First-principles data

Crystal; Symmetry; lab value; Functional; Result
Li2ZnTe2; Fdd2; -; r2SCAN+rVV10; calculated minimum direct band gap 2.36 eV
Sn2GeTe3; Pnma, no. 62; -; HSE06; calculated minimum direct band gap 1.02 eV
Zn3Te2S; P2_1, no. 4; -; r2SCANh; "calculated minimum direct band gap 2.44 eV; calculated electronic band gap Eg with SOC included 2.27 eV; crystallographic density Dx 5.29 g/cc; ΔE vs. competing phases 38 meV atom⁻¹"
Pb2Cd3O7; Cmc2_1, no. 36; -; HSE06; calculated minimum direct band gap 0.74 eV
CeV4O12; Pbcn, no. 60; -; HSE06; calculated minimum direct band gap 3.10 eV
NaInTe2; R-3m, no. 166; -; HSE06; "calculated minimum direct band gap 0.90 eV; crystallographic density Dx 5.40 g/cc; ΔE vs. competing phases 74 meV atom⁻¹"
zinc-blende GaAs; F-43m; band gap 1.43 eV (sphalerite, at Γ), band gap 1.42 eV (zincblende, 297 K, earlier measurement quoted from literature), density 5.3 g/cm³ (298 K); HSE06; "calculated minimum direct band gap 1.28 eV; calculated electronic band gap Eg with SOC included 1.17 eV; crystallographic density Dx 5.24 g/cc; ΔE vs. competing phases -451 meV atom⁻¹"
Ba2SbI; R-3m; -; r2SCAN+rVV10; calculated minimum direct band gap 1.23 eV